Simulation summary

Neutral Arᵢ in Mg₃Sc₄Ru (space group P4/mmm, #123) (32-atom supercell) was studied in BEEF-vdW, where its electronic DOS in a window of about ±0.4 eV centered on the Fermi energy equals 0.831 states/eV per atom.

A neutral Te vacancy (site 2 of 3) in MgSn4Te5 (space group C2/m) (30-atom cell) was studied in r²SCAN, where its mean outward relaxation of the nearest neighbours around the defect equals -0.166 angstrom and its largest displacement of a host atom equals 0.562 angstrom.

A slab cut parallel to the (110) plane of VCoAs (film thickness ~8 Å, plane indexed on the ordered lattice, Fe replacing the outermost Co atoms) was studied in GGA-PBEsol, where its electronic DOS in a window of about ±0.2 eV centered on the Fermi energy equals 0.413 states/eV per atom, its spin polarisation near the Fermi level equals 27.89 % and its largest single-site spin moment (m_max) equals 0.654 μB.

Within r²SCAN, CsFeCl₄ (space group Pnma, #62) is found to have a lattice parameter a of 11.79 angstrom, a cell parameter along the b axis of 7.087 angstrom and a c lattice constant of 9.588 angstrom. Experimentally, it has a = 11.71, b = 7.145, c = 9.423 Å (diffraction, on the paper's own axes).